Calculated properties

At the PBE, of the electrons alone level, Cu₂HfTe₄Zn (P4̄2m, #111) shows a refractive index of 2.891 and a birefringence of 0.042.
At the r²SCAN, of the electrons alone, at long wavelengths level, SbSe₂Tl (R3m, #160) shows a refractive index of 4.090 and a birefringence of 0.057.
According to r²SCAN, of the electrons alone, at long wavelengths, NaTl2ScF6 (Fm-3m) has a refractive index of 1.696 and a birefringence of 0.000.
According to r²SCAN, of the electrons alone, at long wavelengths, MgGeO3 (Pbca) has a refractive index of 1.759 and a birefringence of 0.017. In experiments on MgGeO3 (phase not stated), the refractive index is 1.741 (at 589 nm, least principal value).
According to r²SCAN, of the electrons alone, at long wavelengths, BiO₄Pa (R3̄m, #166) has a refractive index of 2.487 and a birefringence of 0.112.
According to r²SCAN, of the electrons alone, at long wavelengths, NbO₅V (Pna2₁, #33) has a refractive index of 2.196 and a birefringence of 0.043.
At the r²SCAN, of the electrons alone, at long wavelengths level, Se₂Th (Amm2, #38) shows a refractive index of 3.166 and a birefringence of 0.043.
According to PBE, of the electrons alone, CaNb₂O₆ (C2/m, #12) has a refractive index of 2.045 and a birefringence of 0.213. Measurements on CaNb2O6 (Pbcn) find a refractive index of 2.19 (along c, immersion in S-Se melts).
According to r²SCAN, of the electrons alone, at long wavelengths, Cl₄Li₂Zn (I4̄2m, #121) has a refractive index of 1.595 and a birefringence of 0.015.
At the r²SCAN, of the electrons alone, at long wavelengths level, Hg3Se2Cl2 (I213) shows a refractive index of 2.306 and a birefringence of 0.000.
According to r²SCAN, of the electrons alone, at long wavelengths, CsKSn2O3 (Cm) has a refractive index of 2.095 and a birefringence of 0.168.
At the r²SCAN, of the electrons alone, at long wavelengths level, KScO2 (R-3m) shows a refractive index of 1.898 and a birefringence of 0.168.
At the r²SCAN, of the electrons alone, at long wavelengths level, AgLiSb₂Sr₂ (Pmmn, #59) shows a refractive index of 3.190 and a birefringence of 0.213.
According to r²SCAN, of the electrons alone, at long wavelengths, Li₂O₃Ti (Cmc2₁, #36) has a refractive index of 1.801 and a birefringence of 0.030.
According to r²SCAN, of the electrons alone, at long wavelengths, O₄Rb₃Ta (C2, #5) has a refractive index of 1.581 and a birefringence of 0.021.
At the r²SCAN, of the electrons alone, at long wavelengths level, CaN₂Zr (R3̄m, #166) shows a refractive index of 2.930 and a birefringence of 0.309.